Computed values

W₇Rh₆ (R3̄m, no. 166) by SevenNet-0 (machine-learned potential) -> elastic constant C44 30.35 GPa, Poisson's ratio (Hill average) 0.411, longitudinal speed of sound in a polycrystal 5.312 km/s, transverse speed of sound in a polycrystal 2.062 km/s, elastic Debye temperature 278.3 K
Mn2SeTe (P3m1) by MACE-MPA-0 (machine-learned potential) (remark: not the ground state) -> elastic constant C44 11.16 GPa, Poisson's ratio (Hill average) 0.341, longitudinal speed of sound in a polycrystal 3.582 km/s, transverse speed of sound in a polycrystal 1.760 km/s, elastic Debye temperature 190.1 K
LaYTi₂O₆ (P4/mmm, no. 123) by MACE-MPA-0 (machine-learned potential) -> elastic constant C44 57.20 GPa, Poisson's ratio (Hill average) 0.336, longitudinal speed of sound in a polycrystal 7.383 km/s, transverse speed of sound in a polycrystal 3.671 km/s, elastic Debye temperature 534.1 K
Cu2MnSiSe4 (I-42m) by MACE-MPA-0 (machine-learned potential) -> elastic constant C44 24.88 GPa, Poisson's ratio (Hill average) 0.356, longitudinal speed of sound in a polycrystal 4.139 km/s, transverse speed of sound in a polycrystal 1.959 km/s, elastic Debye temperature 233.9 K
W2Ir3Pt3 (P-6m2) by SevenNet-l3i5 (machine-learned potential) -> elastic constant C44 79.02 GPa, Poisson's ratio (Hill average) 0.360, longitudinal speed of sound in a polycrystal 4.532 km/s, transverse speed of sound in a polycrystal 2.119 km/s, elastic Debye temperature 286.7 K
SrY₂Cl₈ (P4/mmm, no. 123) by SevenNet-l3i5 (machine-learned potential) -> elastic constant C44 8.39 GPa, Poisson's ratio (Hill average) 0.309, longitudinal speed of sound in a polycrystal 4.351 km/s, transverse speed of sound in a polycrystal 2.289 km/s, elastic Debye temperature 251.8 K
Ca₃PdGa₃Ge₂ (P6̄2m, no. 189) by PET-OMAD-S (machine-learned potential) -> elastic constant C44 58.96 GPa, Poisson's ratio (Hill average) 0.213, longitudinal speed of sound in a polycrystal 4.852 km/s, transverse speed of sound in a polycrystal 2.929 km/s, elastic Debye temperature 356.2 K
W₃Mo₃Pt₂ (P4̄m2, no. 115) by EAM (force field) -> elastic constant C44 55.63 GPa, Poisson's ratio (Hill average) 0.397, longitudinal speed of sound in a polycrystal 3.669 km/s, transverse speed of sound in a polycrystal 1.515 km/s, elastic Debye temperature 198.8 K
AlGeS3 (P-31m), on the lattice of InGeS3 by PET-OMAD-S+D3(BJ) (machine-learned potential) (remark: doubtful: a control may not isolate what it is meant to, or may not be quite as described) -> elastic constant C44 4.36 GPa
rhombohedral perovskite LaAlO₃ by MACE-MPA-0+D3(BJ) (machine-learned potential) -> elastic constant C44 108.7 GPa, Poisson's ratio (Hill average) 0.270, longitudinal speed of sound in a polycrystal 7.204 km/s, transverse speed of sound in a polycrystal 4.045 km/s, elastic Debye temperature 603.6 K [observed: C44 121 GPa (Brillouin scattering and ultrasound)]
In₂Al₃AsSb₄ (R3m, no. 160) by PET-MAD-S 1.6 (machine-learned potential) -> elastic constant C44 21.40 GPa, Poisson's ratio (Hill average) 0.287, Vickers hardness (empirical estimate) 3.700 GPa, longitudinal speed of sound in a polycrystal 4.145 km/s, transverse speed of sound in a polycrystal 2.263 km/s, elastic Debye temperature 241.1 K
MgCu₂SnTe₄ (I4̄2m, no. 121) by PET-OMat-S+D3(BJ) (machine-learned potential) -> elastic constant C44 23.12 GPa, Poisson's ratio (Hill average) 0.351, longitudinal speed of sound in a polycrystal 3.588 km/s, transverse speed of sound in a polycrystal 1.719 km/s, elastic Debye temperature 186.8 K
Ti4PbC2Se (P-6m2) by PET-MAD-S 1.6 (machine-learned potential) -> elastic constant C44 85.84 GPa, Poisson's ratio (Hill average) 0.215, longitudinal speed of sound in a polycrystal 5.828 km/s, transverse speed of sound in a polycrystal 3.511 km/s, elastic Debye temperature 473.2 K
Hf₅Pt₃ (P4̄m2, no. 115) by PET-MAD-S 1.6 (machine-learned potential) -> elastic constant C44 20.60 GPa, Poisson's ratio (Hill average) 0.374, longitudinal speed of sound in a polycrystal 3.550 km/s, transverse speed of sound in a polycrystal 1.593 km/s, elastic Debye temperature 202.3 K
LaDyCu₂Si₂ (P3̄m1, no. 164) by SevenNet-0 (machine-learned potential) -> elastic constant C44 33.60 GPa, Poisson's ratio (Hill average) 0.342, longitudinal speed of sound in a polycrystal 4.354 km/s, transverse speed of sound in a polycrystal 2.136 km/s, elastic Debye temperature 263.4 K
ScIrAl (P6̄2m, no. 189) by PET-OMat-S (machine-learned potential) (remark: doubtful: it relaxed to a cell whose proportions differ from the given one's by over 8%) -> elastic constant C44 46.19 GPa, Poisson's ratio (Hill average) 0.413, longitudinal speed of sound in a polycrystal 4.445 km/s, transverse speed of sound in a polycrystal 1.708 km/s, elastic Debye temperature 223.0 K
Zn3Al2O6 (R3m) by MACE-MPA-0 (machine-learned potential) -> elastic constant C44 54.87 GPa, Poisson's ratio (Hill average) 0.349, longitudinal speed of sound in a polycrystal 7.060 km/s, transverse speed of sound in a polycrystal 3.401 km/s, elastic Debye temperature 513.4 K
GaAl₂B₂P₅ (R3m, no. 160) by PET-MAD-S 1.6 (machine-learned potential) -> elastic constant C44 60.48 GPa, Poisson's ratio (Hill average) 0.229, Vickers hardness (empirical estimate) 10.36 GPa, longitudinal speed of sound in a polycrystal 8.103 km/s, transverse speed of sound in a polycrystal 4.806 km/s, elastic Debye temperature 619.0 K
Ti₂Co₃Ag₂ (R3m, no. 160) by EAM (force field) -> elastic constant C44 43.99 GPa, Poisson's ratio (Hill average) 0.345, longitudinal speed of sound in a polycrystal 5.078 km/s, transverse speed of sound in a polycrystal 2.467 km/s, elastic Debye temperature 336.1 K
RbMgIrCl6 (P312) by PET-MAD-S 1.6 (machine-learned potential) -> elastic constant C44 8.51 GPa, Poisson's ratio (Hill average) 0.294, longitudinal speed of sound in a polycrystal 3.200 km/s, transverse speed of sound in a polycrystal 1.729 km/s, elastic Debye temperature 188.7 K
CdHfN₂ (P3m1, no. 156) by PET-OMAD-S+D3(BJ) (machine-learned potential) -> elastic constant C44 8.25 GPa, Poisson's ratio (Hill average) 0.392, longitudinal speed of sound in a polycrystal 4.924 km/s, transverse speed of sound in a polycrystal 2.079 km/s, elastic Debye temperature 297.0 K
InGa₃B₃As₇ (R3m, no. 160) by PET-MAD-S 1.6 (machine-learned potential) -> elastic constant C44 46.70 GPa, Poisson's ratio (Hill average) 0.236, Vickers hardness (empirical estimate) 7.887 GPa, longitudinal speed of sound in a polycrystal 5.295 km/s, transverse speed of sound in a polycrystal 3.113 km/s, elastic Debye temperature 382.4 K
Sc₂MnCuC (P4/mmm, no. 123) by r²SCAN (remark: not the ground state; doubtful) -> elastic constant C44 60.62 GPa, orbital moment of the most magnetic element 0.011 μB, Poisson's ratio (Hill average) 0.217, longitudinal speed of sound in a polycrystal 6.606 km/s, transverse speed of sound in a polycrystal 3.971 km/s, elastic Debye temperature 522.0 K
YNi₃Si₂ (P6/mmm, no. 191) by PET-OMat-S (machine-learned potential) -> elastic constant C44 81.01 GPa, Poisson's ratio (Hill average) 0.287, longitudinal speed of sound in a polycrystal 6.264 km/s, transverse speed of sound in a polycrystal 3.426 km/s, elastic Debye temperature 472.9 K